Task: estimate the the learned potential PET-MAD, at its own relaxed structure and not DFT's result for AuZn2 in No. 139.
Answer: mean atomic volume of the MLFF-optimized structure 15.32 Å³ per atom, formation energy ΔEf with structures relaxed and evaluated by a machine-learned interatomic potential -0.194 eV/atom and MLIP energy above competing phases (MLIP-relaxed structures) 16 meV per atom

Q: What does the learned potential PET-MAD, at its own relaxed structure and not DFT's give for Pd4InSi2 in No. 11?
A: The mean atomic volume of the MLFF-optimized structure is 16.59 Å³ per atom, the formation energy ΔEf with structures relaxed and evaluated by a machine-learned interatomic potential is -0.550 eV/atom and the MLIP energy above competing phases (MLIP-relaxed structures) is 81 meV per atom.

Q: What does the learned potential PET-MAD, at its own relaxed structure and not DFT's give for KBC2O6 in No. 5?
A: The mean atomic volume of the MLFF-optimized structure is 12.07 Å³ per atom, the formation energy ΔEf with structures relaxed and evaluated by a machine-learned interatomic potential is -1.846 eV/atom and the MLIP energy above competing phases (MLIP-relaxed structures) is 18 meV per atom.

Task: estimate the the learned potential PET-MAD, at its own relaxed structure and not DFT's result for BaSrCu2S3 in No. 62.
Answer: mean atomic volume of the MLFF-optimized structure 22.91 Å³ per atom, formation energy ΔEf with structures relaxed and evaluated by a machine-learned interatomic potential -1.447 eV/atom and MLIP energy above competing phases (MLIP-relaxed structures) 75 meV per atom

Q: What does the learned potential PET-MAD, at its own relaxed structure and not DFT's give for AgAuO2 in No. 14?
A: The mean atomic volume of the MLFF-optimized structure is 14.40 Å³ per atom, the formation energy ΔEf with structures relaxed and evaluated by a machine-learned interatomic potential is -0.210 eV/atom and the MLIP energy above competing phases (MLIP-relaxed structures) is -43 meV per atom.

Task: estimate the the learned potential PET-MAD, at its own relaxed structure and not DFT's result for gallium (Ga) in No. 131.
Answer: mean atomic volume of the MLFF-optimized structure 22.67 Å³ per atom, formation energy ΔEf with structures relaxed and evaluated by a machine-learned interatomic potential 0.064 eV/atom and MLIP energy above competing phases (MLIP-relaxed structures) 64 meV per atom
Experimentally, Ga (Cmcm) has a volume of 18.68 Å³/atom (257 K, diffraction).

Q: What does the learned potential PET-MAD, at its own relaxed structure and not DFT's give for RuTe in No. 8?
A: The mean atomic volume of the MLFF-optimized structure is 20.88 Å³ per atom, the formation energy ΔEf with structures relaxed and evaluated by a machine-learned interatomic potential is -0.058 eV/atom and the MLIP energy above competing phases (MLIP-relaxed structures) is 238 meV per atom.

Task: estimate the the learned potential PET-MAD, at its own relaxed structure and not DFT's result for ScGeBO5 in No. 2.
Answer: mean atomic volume of the MLFF-optimized structure 9.86 Å³ per atom, formation energy ΔEf with structures relaxed and evaluated by a machine-learned interatomic potential -2.641 eV/atom and MLIP energy above competing phases (MLIP-relaxed structures) 98 meV per atom

Task: estimate the the learned potential PET-OMATPES, at its own relaxed structure and not DFT's result for SrNiC2 in No. 38.
Answer: mean atomic volume of the MLFF-optimized structure 13.98 Å³ per atom, formation energy ΔEf with structures relaxed and evaluated by a machine-learned interatomic potential -0.177 eV/atom and MLIP energy above competing phases (MLIP-relaxed structures) -38 meV per atom

Q: What does the learned potential PET-MAD, at its own relaxed structure and not DFT's give for beryllium phosphide (Be3P2) in No. 115?
A: The mean atomic volume of the MLFF-optimized structure is 13.06 Å³ per atom, the formation energy ΔEf with structures relaxed and evaluated by a machine-learned interatomic potential is -0.322 eV/atom and the MLIP energy above competing phases (MLIP-relaxed structures) is 14 meV per atom.

Q: What does the learned potential PET-MAD, at its own relaxed structure and not DFT's give for AuO in No. 12?
A: The mean atomic volume of the MLFF-optimized structure is 16.24 Å³ per atom, the formation energy ΔEf with structures relaxed and evaluated by a machine-learned interatomic potential is -0.075 eV/atom and the MLIP energy above competing phases (MLIP-relaxed structures) is 48 meV per atom.

Task: estimate the the learned potential PET-MAD, at its own relaxed structure and not DFT's result for NbRu in Immm.
Answer: mean atomic volume of the MLFF-optimized structure 15.89 Å³ per atom, formation energy ΔEf with structures relaxed and evaluated by a machine-learned interatomic potential -0.315 eV/atom and MLIP energy above competing phases (MLIP-relaxed structures) -28 meV per atom
In experiments on NbRu (P4/mmm), the volume is 15.88 Å³/atom (diffraction).